Calculated properties

Within DFT-PBEsol, the (100) surface of lithium tantalum oxide LiTaO₃ [Cmcm] (d_slab = 13.2 Å) is found to have a VBM depth below vacuum of 7.8 eV.
Neutral V_{Ge} (site 2 of 2) in Ge₃O₈Si [P2/m] (vs. pure elements, 48 atoms/cell) was studied in DFT-PBE, where its formation energy E_f equals 11.1 eV.
The (101̄0) surface of wurtzite CdSe (d_slab = 7.4 Å) was studied in DFT-PBEsol, where its calculated lowest direct bandgap equals 1.319 eV. As measured, bulk CdSe (P63mc) has a band gap of 1.7 eV (bulk).
Within DFT (LDA), a sheet of GaSe [P-6m2] (3 layers) is found to have a VBM depth below vacuum of 5.5 eV. When GaSe (P-6m2) is measured, the ionisation energy is 5.4 eV (ultraviolet photoemission in ultrahigh vacuum).
Within TPSS, the calcium manganese oxide Ca₂Mn₃O₈ [C2/m] is found to have a total magnetic moment per atom of 0.7 μ_B/atom.
Within DFT-PBE, the (010) surface of LaTaO4 [Cmc21] (7.5 Å film) is found to have a calculated E_g of 3.3 eV.
A 2D form of GeO₄Sn₃ [I4mm] (layer count 1) was studied in DFT (LDA), where its electron affinity χ equals 3.1 eV.
Within DFT (LDA), Ge₃Si₂Sn [Imm2] is found to have a calculated lowest direct bandgap of 0.567 eV.
Neutral Oᵢ in O₇ScSi₂Y [C2] (33-atom host supercell) was studied in DFT-PBE, where its largest host-atom relaxation distance equals 0.909 Å.
Within DFT-PBEsol, As₃Mg₆P [R3̄m] (remark: doubtful: the cell and its end members may not have kept one structure) is found to have a ΔE_mix vs. Pn3̄m Mg₃P₂ and Pn3̄m Mg₃As₂ of 0.845 meV per atom.
A sheet of InSbTe3 was studied in LAK (remark: doubtful: it includes the strain energy of another functional's geometry), where its formation energy per atom equals -0.2 eV/atom.
Ge₂N₄Sn [P2₁/m] was studied in MS2, where its calculated E_g equals 1.4 eV.
The (001) surface of θ-Al₂O₃ [C2/m] (d_slab = 16.4 Å) was studied in r2SCAN+D4, where its electron affinity χ equals 3.3 eV. Experimentally, Al2O3 (phase not stated) has an electron affinity of 1.92 eV.
Within HSE06@PBE, the lead magnesium iodide PbMg₂I₆ [Cm] is found to have a calculated E_g of 3.1 eV.
Within DFT-PBE, GeLa₂MgO₆ [Pmm2] is found to have a lattice constant a of 3.839 Å, a cell length b of 7.529 Å and a cell parameter along the c axis of 4.622 Å.
As_{Ge} (site 6 of 6) in GeSi [P1] (sublattice concentration 1/24) was studied in DFT-r2SCAN, where its calculated largest spacing between adjacent energy levels near the Fermi level equals 0.667 eV and its calculated electronic gap between occupied and empty levels equals 0.000 eV. When Si0.5Ge0.5 (alloy, amorphous) is measured, the optical gap is 1.43 eV (film, hydrogenated a-Si,Ge:H, about 50 at.% Ge, magnetron sputtered, Tauc plot).
SnGeSeTe [R3m] was studied in DFT-PBEsol, where its lattice constant a equals 4.180 Å, its cell parameter along the c axis equals 20.91 Å, its ρ equals 6.265 g/cm3, its mean nearest-neighbour (NN) spacing equals 2.852 Å and its minimum interatomic distance equals 2.851 Å.
Neutral Nᵢ in Hf-Co compound HfCo₂ [Fd3̄m] (Hf-rich environment, 24 atoms per supercell) was studied in PET-OMat-S (machine-learned potential), where its formation energy E_f equals 0.0 eV.
Within HSE06@PBE, the (110) surface of rock-salt BaSe [Fm-3m] (14.1 Å film) is found to have a calculated E_g of 2.6 eV. Experimentally, bulk BaSe (Fm-3m) has a band gap of 3.7 eV.
A sheet of InScTe3 [Cm] (3 layers) was studied in PBE+D3(BJ), where its mean nearest-neighbour (NN) spacing equals 2.872 Å, its out-of-plane distance between the outermost atoms equals 26.92 Å and its mean interlayer distance equals 9.961 Å.
the Co-Cu compound CoCu [P6̄m2] was studied in PET-OMat-S (machine-learned potential), where its min. optical phonon freq. at Γ (imag. as negative) equals 110.8 1/cm.
Within DFT-r2SCAN, the barium calcium zirconium oxide BaCa₃Zr₄O₁₂ [P4̄2m] is found to have a ρ of 4.960 g/cm3, a mean nearest-neighbour (NN) spacing of 2.177 Å, a lattice constant a of 5.723 Å, a cell parameter along the c axis of 8.323 Å, a mean Ba–neighbor distance (12 nearest neighbors) of 2.952 Å and a mean Ca–neighbor distance (12 nearest neighbors) of 2.892 Å.
Within PW91, GeSi₂Sn [Fmm2] is found to have an atomic volume of 26 Å³ per atom.
Within HSEsol, the (112̄0) surface of Cd₂HgS₂Se [P3m1] (d_slab = 8.4 Å) is found to have a calculated lowest direct bandgap of 2.057 eV.